Calculated properties

| Compound | Space group | Case | Theory | Remark | Result | measured |
|---|---|---|---|---|---|---|
| YTaO4 | C2/m | - | GGA-PBE | - | total (electronic + ionic) dielectric constant 24.2 | - |
| Mg$_{4}$Zn$_{2}$CdO$_{7}$ | C2/m | - | r²SCAN | - | volume 10.0 Å³ per atom | - |
| YScInN$_{3}$ | Pmmm | - | HSE | - | computed band gap 1.83 eV | - |
| rock-salt SrSe | - | - | SevenNet-l3i5+D3(BJ) (machine-learned potential) | - | volume 30.1 Å³ per atom | volume = 30.23 Å³/atom (diffraction) |
| RuIrSi$_{4}$ | P4/mmm | Co substituting for Ru, 1 in 4 | GGA-PBEsol | - | electronic density of states near the Fermi level (within about 0.4 eV) 0.471 states/eV per atom | - |
| Cd$_{5}$HgS$_{6}$ | Cm | (010) face, 12.6 Å film | r²SCAN | - | average nearest-neighbor distance ⟨d$_{NN}$⟩ 2.502 angstrom; vertical distance between the film's topmost and bottommost nuclei 10.87 angstrom; shortest interatomic distance d$_{min}$ 2.467 angstrom | - |
| CuSnO$_{2}$ | P4mm | two-dimensional (2D) nanosheet, 3 layers | PBE+D3 | doubtful | work function φ 5.34 eV | - |
| infinite-layer SrFeO$_{2}$ | - | P substituting for O, 12.5% P | GGA-PBE | - | electronic density of states near the Fermi level (within about 0.4 eV) 0.553 states/eV per atom; spin polarization near the Fermi level -48.13 %; total spin magnetic moment of the cell 13.27 μB; maximum spin magnetic moment on a single atom 3.164 μB | - |
| Cs$_{2}$PdPt$_{2}$Se$_{4}$ | Fmmm | (110) face, 8.6 Å film | PET-OMat-S (machine-learned potential) | - | γ$_{surf}$ 0.64 J m⁻² | - |
| Cs2BaHfS4 | P-3m1 | K substituting for Ba, 1 in 4 | GGA-PBE | - | electronic density of states near the Fermi level (within about 0.4 eV) 0.809 states/eV per atom | - |
| Sn$_{2}$SeS | P4/mmm | - | r²SCAN | - | volume 25.7 Å³ per atom | - |
| ordered Y2Se0.5S0.5Te2 | Imm2 | - | DFT-LDA | - | a-axis length 4.440 angstrom; lattice constant b 19.18 angstrom; lattice parameter c 7.697 angstrom; crystallographic density D$_{x}$ 4.950 g cm⁻³; average nearest-neighbor distance ⟨d$_{NN}$⟩ 2.852 angstrom; shortest interatomic distance d$_{min}$ 2.515 angstrom | - |
| Fe$_{2}$PtNi$_{9}$ | P4/mmm | Cu substituting for Ni (site 1 of 4), 5.56% Cu | GGA-PBEsol | - | electronic density of states near the Fermi level (within about 0.4 eV) 1.066 states/eV per atom; spin polarization near the Fermi level -47.93 %; total spin magnetic moment of the cell 21.4 μB; maximum spin magnetic moment on a single atom 2.818 μB | - |
| spinel Sn$_{3}$N$_{4}$ | - | neutral N self-interstitial, 28-atom cell | GGA-PBE | doubtful | total spin magnetic moment of the cell 0.222 μB; maximum spin magnetic moment on a single atom 0.104 μB | - |
| Si$_{2}$CGe | P3m1 | - | rev-vdW-DF2 | - | electronic density of states near the Fermi level (within about 0.4 eV) 0.206 states/eV per atom | - |
| Ga4As3Sb | Pmm2 | - | GGA-PBEsol | - | volume 24.1 Å³ per atom | - |
| β-GeTe | - | (100) face, 12.0 Å film | GGA-PBEsol | - | ionization energy 4.24 eV | - |
| YSc$_{4}$N$_{5}$ | R$\bar{3}$m | C substituting for N (site 2 of 3), 20% C | GGA-PBEsol | - | a-axis length 3.225 angstrom; lattice parameter c 40.16 angstrom; mean dopant–neighbour distance over the 6 closest atoms 2.334 angstrom; ΔV/V (per-atom volumes) 2.249 % | - |
| MnP | Pnma | - | GGA-PBEsol | - | a-axis length 5.144 angstrom; lattice constant b 3.073 angstrom; lattice parameter c 5.797 angstrom; crystallographic density D$_{x}$ 6.228 g cm⁻³; average nearest-neighbor distance ⟨d$_{NN}$⟩ 2.242 angstrom; shortest interatomic distance d$_{min}$ 2.242 angstrom | a = 5.26, b = 3.173, c = 5.916 Å (diffraction, on the paper's own axes), density = 5.776 g/cm³ (X-ray) |
| rock-salt CaO | - | (001) face, 7.2 Å film | GGA-PBEsol | - | ionization energy 4.09 eV | - |
| fluorite-type NiSi$_{2}$ | - | As substituting for Si, 1 in 16 | GGA-PBE | - | substitution energy E$_{sub}$ 0.77 eV | - |
| YBiSSe2 | R3m | sheet, 1 layer | PET-OMat-S+D3(BJ) (machine-learned potential) | - | heat of formation -1.16 eV atom⁻¹ | - |
| ZnSiN$_{2}$ | R3m | (11$\bar{2}$0) face, 9.2 Å film | HSE06@PBE | - | E$_{vac}$ − E$_{CBM}$ 3.95 eV | - |
| Ge$_{3}$Si$_{3}$N$_{8}$ | Pm | Al substituting for Ge (site 2 of 3), 1 in 6 | PET-OMat-S (machine-learned potential) | - | substitution energy E$_{sub}$ -1.62 eV | - |
| ZrNbF$_{6}$ | Fm$\bar{3}$m | neutral Zr vacancy defect, 32-atom cell | r²SCAN | - | average outward displacement of the defect's nearest neighbors 0.222 angstrom; largest displacement magnitude among host-lattice atoms 0.222 angstrom | - |
| BaSrF$_{4}$ | R$\bar{3}$m | (11$\bar{2}$0) face, 4.3 Å film | GGA-PBE | - | ionization energy 6.88 eV | - |
| Ag$_{2}$InGaSe$_{4}$ | I$\bar{4}$ | neutral Se vacancy defect, 32-atom cell | PBE+D3 | - | computed largest energy gap near the Fermi level 0.708 eV; computed HOMO-LUMO energy gap ΔE$_{HL}$ 0.708 eV | undoped AgGa0.5In0.5Se2 (alloy, I-42d): band gap = 1.4 eV (optical transmission edge) |
| SnSi$_{5}$ | I$\bar{4}$m2 | In substituting for Sn, 1 in 5 | MACE-MPA-0 (machine-learned potential) | - | substitution energy E$_{sub}$ 0.32 eV | - |
| ZrTiO$_{4}$ | I$\bar{4}$m2 | - | DFT-LDA | - | volume 12.5 Å³ per atom | - |
| Se$_{3}$S | P3$_{1}$ | I substituting for S, 1 in 9 | GGA-PBEsol | - | total spin magnetic moment of the cell 1 μB; maximum spin magnetic moment on a single atom 0.254 μB | - |
| C54 TiSi$_{2}$ | Fddd | - | GGA-PBEsol | - | electronic density of states near the Fermi level (within about 0.4 eV) 0.359 states/eV per atom | - |
| Au$_{2}$P$_{3}$ | C2/m | Te substituting for P (4-fold site), 16.7% Te | GGA-PBEsol | - | a-axis length 5.920 angstrom; lattice constant b 15.13 angstrom; lattice parameter c 4.940 angstrom; mean dopant–neighbour distance over the 4 closest atoms 2.755 angstrom; ΔV/V (per-atom volumes) 9.244 % | - |